With r²SCAN, we obtain for NbZrC2 (No. 59) a D(E) averaged from about 0.2 eV below to about 0.2 eV above EF of 0.303 states/eV per atom.
With GGA-PBEsol, we obtain for V2WNb2C5 (R-3m) a D(E) averaged from about 0.2 eV below to about 0.2 eV above EF of 0.514 states/eV per atom.
Calculations on AlB3N2P2 (No. 156) with GFN1-xTB (tight binding) yield a D(E) averaged from about 0.2 eV below to about 0.2 eV above EF of 0.166 states/eV per atom.
With LDA, we obtain for CrLaGe3 (No. 194) a D(E) averaged from about 0.2 eV below to about 0.2 eV above EF of 0.373 states/eV per atom, a degree of spin polarisation around EF of -46.34 % and a largest local spin magnetic moment μ_spin of 1.236 μB. In experiments on it, the ordered moment is 1.22 μB (hexagonal BaNiO3-type, for Cr, neutron diffraction).
Calculations on Ga2Ca (No. 194) with r²SCAN yield a D(E) averaged from about 0.2 eV below to about 0.2 eV above EF of 0.093 states/eV per atom.
Calculations on AlLa3 (No. 221) with GGA-PBEsol (remark: doubtful) yield a D(E) averaged from about 0.2 eV below to about 0.2 eV above EF of 1.232 states/eV per atom and an average Fermi velocity of 3.149 10⁵ m/s.
Calculations on Ni2RuPtSi4 (No. 6) (under biaxial strain of +1.6% in the (001) plane, other dimensions fixed) with r²SCAN yield a D(E) averaged from about 0.2 eV below to about 0.2 eV above EF of 0.296 states/eV per atom, an E_strain of 8.594 meV/atom and an average in-plane stress (tensile positive) of 6.407 GPa.
With revTPSS, we obtain for MoTiSnTe6 (No. 8) (biaxial ε∥ = +1%, (001) plane) a D(E) averaged from about 0.2 eV below to about 0.2 eV above EF of 0.507 states/eV per atom.